How well do first-principles methods describe rock-salt YBi (Fm-3m)?

### Formation energy
| source | value | notes |
|---|---|---|
| vdW-DF-cx | -1 eV/atom | calculated |
| PBEsol | -0.965 eV/atom | calculated |
| the RPA on formation and cohesion (on r²SCAN's orbitals) | -1.1 eV/atom | calculated |
| r²SCAN+D4 | -1.133 eV/atom | calculated |
| AM05 | -0.948 eV/atom | calculated |
| PET-OMat-S (machine-learned potential) | -0.882 eV/atom | calculated |
| r²SCAN+rVV10 | -1.141 eV/atom | calculated |
| r2SCAN | -1.132 eV/atom | calculated |
| PBE | -0.923 eV/atom | calculated |
| MACE-MPA-0 (machine-learned potential) | -0.911 eV/atom | calculated |
| the RPA on formation and cohesion (on PBEsol's orbitals) | -1.08 eV/atom | calculated |
| expt. | -44 kcal/mol, or -0.954 eV/atom | formation enthalpy, NaCl type |

### Resistivity at 300 K
| source | value | notes |
|---|---|---|
| PBEsol + SOC | 24 μΩ cm | calculated |
| PBEsol | 20.35 μΩ cm | calculated |
| the Boltzmann equation for a metal (on r²SCAN's electron-phonon coupling, with PBEsol's spin-orbit correction) | 32.9 μΩ cm | calculated |
| r2SCAN | 26.63 μΩ cm | calculated |
| expt. | 20 μΩ cm | single crystal, 300 K, four-probe |

### Band gap
| source | value | notes |
|---|---|---|
| HSE06 | 0.00 eV | calculated |
| PBE | 0.00 eV | calculated |
| vdW-DF-cx | 0.00 eV | calculated |
| r²SCAN+rVV10 | 0.00 eV | calculated |
| AM05 | 0.00 eV | calculated |
| r²SCAN+D4 | 0.00 eV | calculated |
| optB86b-vdW | 0.00 eV | calculated |
| LAK | 0.00 eV | calculated |
| LDA | 0.00 eV | calculated |
| PBEsol | 0.00 eV | calculated |
| r2SCAN | 0.00 eV | calculated |
| SCAN | 0.00 eV | calculated |
| PBE+SOC | 0.00 eV | calculated |
| PW91 | 0.00 eV | calculated |
| expt. | 0 eV | metallic, no gap |